DFT results

cubic CsPbCl3 in Pm-3m by DFT-PBE => volume 37.8 Å³ per atom; vs observed: volume 35.22 Å³/atom (diffraction)
β-tin nitride by DFT-PBE (remark: doubtful: it includes the strain energy of another functional's geometry) => formation energy 0.45 eV per atom